Rh$_{7}$Pt$_{2}$ [P-31m, #162] by PET-MAD-S 1.6 (machine-learned potential) → cell volume per atom 14.1 Å³ per atom
ScAgAs$_{2}$ [P4/nmm, #129] by PET-OMat-S (machine-learned potential) → cell volume per atom 19.0 Å³ per atom
Gd$_{2}$Te$_{3}$ [Pnma, #62] by DFT (r2SCAN) → cell volume per atom 31.3 Å³ per atom
SrO$_{2}$ [C2/c, #15] by DFT-PBEsol → cell volume per atom 14.7 Å³ per atom; vs observed: SrO2 (I4/mmm): volume = 13.76 Å³/atom (diffraction)
LaNi$_{2}$SbC [Cmcm, #63] by DFT (r2SCAN) → cell volume per atom 17.0 Å³ per atom
Ca2Zn2CuAl [Cmcm] by hybrid DFT (HSE06) → cell volume per atom 20.1 Å³ per atom
K2ScSbTe4 [P2/m] by DFT (r2SCAN) → cell volume per atom 34.3 Å³ per atom
Y$_{2}$LuSc$_{3}$Pd$_{6}$ [Immm, #71] by HSE12s → cell volume per atom 19.7 Å³ per atom
Cr4Fe [I4/m] by PET-OMat-S (machine-learned potential) → cell volume per atom 11.4 Å³ per atom
Lu$_{2}$AlGaC$_{2}$ [Pm, #6] by PET-MAD-S 1.6 (machine-learned potential) → cell volume per atom 15.0 Å³ per atom
HfZrO [P2/m, #10] by DFT (r2SCAN) → cell volume per atom 15.6 Å³ per atom
YScRh$_{2}$Te$_{2}$ [P-4m2, #115] by hybrid DFT (HSE06) → cell volume per atom 21.5 Å³ per atom
IrPd$_{3}$As$_{8}$ [R-3, #148] by DFT-PBEsol → cell volume per atom 17.7 Å³ per atom
In$_{2}$AlAs$_{3}$ [C2, #5] by r²SCAN+D3(BJ) → cell volume per atom 26.1 Å³ per atom
CrTi$_{2}$ZrN$_{4}$ [R3m, #160] by DFT (r2SCAN) → cell volume per atom 10.0 Å³ per atom
Ag4Cu [P4/nmm] by r²SCAN+D3(BJ) → cell volume per atom 15.8 Å³ per atom
Sr$_{2}$RuCoSi$_{2}$ [P-4m2, #115] by DFT (r2SCAN) → cell volume per atom 24.3 Å³ per atom
V$_{6}$Cr$_{2}$Mo$_{3}$In [Immm, #71] by r²SCAN+rVV10 → cell volume per atom 13.9 Å³ per atom
Sc$_{2}$Pt$_{2}$Ga [Immm, #71] by DFT (r2SCAN) → cell volume per atom 18.1 Å³ per atom
ZrHf2Se5S [Cm] by r²SCAN+D3(BJ) → cell volume per atom 24.8 Å³ per atom
V$_{2}$Sn [I4/mmm, #139] by DFT-PBEsol → cell volume per atom 15.4 Å³ per atom
MgHf$_{4}$N$_{5}$ [I4/m, #87] by DFT (r2SCAN) → cell volume per atom 11.2 Å³ per atom
Ba4Ru4As3P [I4mm] by hybrid DFT (HSE06) → cell volume per atom 28.4 Å³ per atom
RhAgAuZn3 [I4/mmm] by r²SCAN+SOC → cell volume per atom 14.7 Å³ per atom